Simulation summary

When LiLu2NbO6 (R3) is calculated with SevenNet-0+D3(BJ) (machine-learned potential), the formation energy is -3.16 eV per atom.

We ran PET-OMAD-S (machine-learned potential) on Y2InAlN4 (P3m1) and found that its formation energy is -1.05 eV per atom.

When AlCu2Rh (P4/mmm) is calculated with rev-vdW-DF2, the density of electronic states g(E) within roughly 0.2 eV on either side of the Fermi level is 0.240 states/eV per atom and the average Fermi velocity is 6.402 10⁵ m/s.

When F4FeLi (Cmmm) (+1.6% [100] uniaxial strain) is calculated with PBEsol+DMFT, the largest long-lived d-shell local moment in the paramagnetic state is 4.809 μ_B and the max. d-shell μ_inst is 4.827 μ_B.

We ran PBEsol on Ge2Mo3Si4 (C2) and found that its bulk modulus is 206 GPa.

When Ca2FSb (Pmmn) is calculated with PET-MAD-S 1.6 (machine-learned potential), the minimum optical phonon frequency ω_min at the Γ point (imaginary modes negative) is 53.95 cm^-1, the Tr(κL)/3 at 300 K is 2.267 W/m-K and the mean κ_lat of the monoisotopic crystal at T = 300 K is 2.277 W/m-K.

When MgCd3SeTe3 (Pmm2) is calculated with r2SCAN, the a is 4.550 Å, the b lattice parameter is 4.558 Å, the lattice parameter c is 12.73 Å, the crystal density is 5.180 g cm⁻³ and the nearest-neighbor distance averaged over all atoms is 2.753 Å.

We ran TM on Ga5N3P2 (R3m) (remark: doubtful: it includes the strain energy of another functional's geometry) and found that its formation energy is -0.24 eV per atom.

When GaNi2Sb (P-6m2) is calculated with PBEsol, the bulk modulus is 137 GPa.

When SnNbAsO6 (P312) is calculated with PBEsol+SOC, the computed smallest valence-to-conduction band gap at the same k-point is 1.597 eV.

We ran PBEsol on AsRbTe2 (R3m) and found that its minimum optical phonon frequency ω_min at the Γ point (imaginary modes negative) is 58.43 cm^-1.

When AlRh2Ta (P4/mmm) is calculated with rSCAN, the V/N is 14.4 A^3/atom.

We ran r2SCAN on TiMoGe4 (C2/m) and found that its formation energy is -0.18 eV per atom.

We ran HSE06 on Ag3KSe2 (P-3m1) and found that its computed smallest valence-to-conduction band gap at the same k-point is 2.798 eV.

When Pt2Ag5 (C2/m) is calculated with PBEsol, the V/N is 16.1 A^3/atom.

When tantalum disilicide (Cmcm) is calculated with r²SCAN+SOC, the V/N is 14.9 A^3/atom. Experiment gives TaSi2 (P6422) a volume of 14.47 Å³/atom (diffraction).

We ran rMS-RPBEl on RuTi3 (Pm-3n) and found that its V/N is 15.8 A^3/atom.

When CsZnSb (P-6m2) is calculated with LAK, the average electron effective mass is 0.07 m₀.

We ran HSE06 on AuCaSnZn2 (I4mm) (lattice parameters set to CaAuZn2Ge values) and found that its minimum optical phonon frequency ω_min at the Γ point (imaginary modes negative) is 49.96 cm^-1.

We ran OFR2 on ditantalum silicide (I4/mcm) (-1.2% [100] uniaxial strain) and found that its density of electronic states g(E) within roughly 0.2 eV on either side of the Fermi level is 0.543 states/eV per atom, its strain energy per atom is 1.823 meV/atom and its axial stress under uniaxial loading (tensile positive) is -2.899 GPa.

When F3OW (Cmcm) is calculated with r²SCAN+rVV10, the density of electronic states g(E) within roughly 0.4 eV on either side of the Fermi level is 0.551 states/eV per atom.

We ran r2SCAN on AlBN2 (Pmc21) (+0.5% (001) biaxial strain) and found that its a is 2.839 Å, its b lattice parameter is 5.028 Å, its lattice parameter c is 4.542 Å, its crystal density is 3.371 g cm⁻³, its nearest-neighbor distance averaged over all atoms is 1.663 Å and its shortest B–X distance (X in the first shell) is 1.559 Å.

When As2Be2Sr (P-3m1) is calculated with SOGGA, the bulk modulus is 72 GPa.

When Br3ClCs2Pd (Amm2) is calculated with LC-ωPBE, the computed smallest valence-to-conduction band gap at the same k-point is 8.293 eV, the Voigt–Reuss–Hill shear modulus is 5.51 GPa, the VRH Young's modulus is 13.71 GPa, the Poisson's ratio (Hill) is 0.244, the longitudinal sound speed in the polycrystalline material is 2.107 km s⁻¹ and the S-wave velocity of the polycrystalline material is 1.226 km s⁻¹.

We ran PBEsol on rubidium silanide (P21/m) and found that its average electron effective mass is 0.90 m₀.

When tin ditelluride (R-3m) is calculated with SCAN+rVV10 (remark: doubtful: it relaxed to a cell whose proportions differ from the given one's by over 8%), the density of electronic states g(E) within roughly 0.2 eV on either side of the Fermi level is 0.478 states/eV per atom.

We ran PBEsol on AlVO4 (C2/m) (remark: without LO-TO splitting) and found that its top zone-centre optical mode is 992 cm^-1.

When CaLiRbTe2 (I-4m2) is calculated with PBEsol, the directional harmonic mean hole mass ⟨1/mh*⟩⁻¹ is 1.000 m₀, the Voigt–Reuss–Hill shear modulus is 5.43 GPa, the VRH Young's modulus is 14.55 GPa, the elastic constant C11 is 30.46 GPa and the elastic constant C12 is 9.05 GPa.

We ran SG4 on AgCa2NRh (P4/mmm) and found that its formation energy is -0.51 eV per atom.

We ran OFR2 on hexagonal Mn3Ge (P63/mmc) (-0.75% uniaxial strain along [0001]) and found that its density of electronic states g(E) within roughly 0.2 eV on either side of the Fermi level is 0.610 states/eV per atom, its spin polarization P close to the Fermi level is -20.32 % and its max. atomic spin moment ms is 3.179 μ_B. Experiment gives unstrained Mn3Ge (hexagonal, breathing kagome, P63/mmc) an ordered moment of 2.2 μB (for Mn, 10 K, polarized neutron diffraction).

When Cd3HgSTe3 (Pm) is calculated with rSCAN, the formation energy is -0.48 eV per atom.

We ran PBEsol on ilmenite-type calcium stannate and found that its mean high-frequency relative permittivity is 3.924 and its zero-frequency electronic refractive index (directional average) is 1.981.